Computed values

We ran DFT-PBEsol on GaIn₃P₂Sb₂ in R3m, No. 160 (+1.2% biaxial strain in the (0001) plane) (remark: without LO-TO splitting) and found that its top optical phonon is 332 cm⁻¹.
When BiNa₂KBr₆ in R3, No. 146 (+1.6% biaxial strain in the (0001) plane) is calculated with DFT-HSE06 (remark: without LO-TO splitting), the top optical phonon is 160 cm⁻¹.
We ran DFT-HSE06 on SnScTe in P4/nmm, No. 129 (remark: doubtful: the cell may not be fully relaxed; without LO-TO splitting) and found that its top optical phonon is 199 cm⁻¹.
Measurements on unstrained InAgSe2 (I-42d) find a highest zone-centre phonon of 219 cm⁻¹ (single crystal, polarised far-infrared reflectivity at room temperature). When chalcopyrite InAgSe₂ (-3% uniaxial strain along [110]) is calculated with DFT-HSE06 (remark: without LO-TO splitting), the top optical phonon is 211 cm⁻¹.
We ran r²SCAN+D3(BJ) on V2S5 in P21/m (remark: without LO-TO splitting) and found that its top optical phonon is 562 cm⁻¹.
When SnSc₂MgO₆ in R3, No. 146 is calculated with DFT-PBEsol (remark: without LO-TO splitting), the top optical phonon is 633 cm⁻¹.
We ran DFT-PBEsol on PbZnNa₂SeS₃ in Cm, No. 8 (remark: without LO-TO splitting) and found that its top optical phonon is 286 cm⁻¹.
When Zn₂AcPN₄ in I4̄2m, No. 121 is calculated with DFT-PBEsol (remark: without LO-TO splitting), the top optical phonon is 843 cm⁻¹.
When Pt₃Ru₃MoTa in P6̄m2, No. 187 is calculated with DFT-PBEsol (remark: without LO-TO splitting), the top optical phonon is 231 cm⁻¹.
When Sr2Y2O5 in C2/m is calculated with DFT-PBEsol (remark: without LO-TO splitting), the top optical phonon is 524 cm⁻¹.
We ran DFT-PBEsol on TiN in P6̄m2, No. 187 (remark: without LO-TO splitting) and found that its top optical phonon is 525 cm⁻¹.
We ran DFT-HSE06 on MgNi2AuN in P4/mmm (remark: without LO-TO splitting) and found that its top optical phonon is 692 cm⁻¹.